Calculated properties

- PtPdSe2S2 in P21, ε_[100] = -1.5%, uniaxial: rev-vdW-DF2 volume 21.0 Å³ per atom
- In2Al2GaSb5 in C2: GGA-PBEsol volume 30.9 Å³ per atom
- In2GeSiO7 in Cm, -2% (001) biaxial strain: GGA-PBEsol volume 12.2 Å³ per atom
- NaAu2Ag2P4 in P-3m1: PET-OMat-S (machine-learned potential) volume 21.6 Å³ per atom
- ZrGeO4 in P21: r²SCAN volume 10.6 Å³ per atom [measured: ZrGeO4 (I41/a): volume = 10.41 Å³/atom (diffraction)]
- Mo6CoAg in Pm-3: SevenNet-l3i5 (machine-learned potential) volume 15.4 Å³ per atom
- CoCdSb2S2 in Pm: LDA volume 19.9 Å³ per atom
- Cd4SSe2Te in P3m1, +2% (0001) biaxial strain: GGA-PBEsol volume 29.4 Å³ per atom
- MgCdZnO3 in P3m1, ε_[0001] = +3%, uniaxial: PBE+D3 volume 13.7 Å³ per atom
- rock-salt LiBr: optB88-vdW volume 20.6 Å³ per atom [measured: volume = 20.81 Å³/atom (diffraction)]
- ordered In0.5Ga0.5As in P3m1, +0.75% (11-20) biaxial strain: r²SCAN volume 25.9 Å³ per atom
- PbZn3Se2Te2 in Cm, -1.2% (010) biaxial strain: SevenNet-l3i5+D3(BJ) (machine-learned potential) volume 27.6 Å³ per atom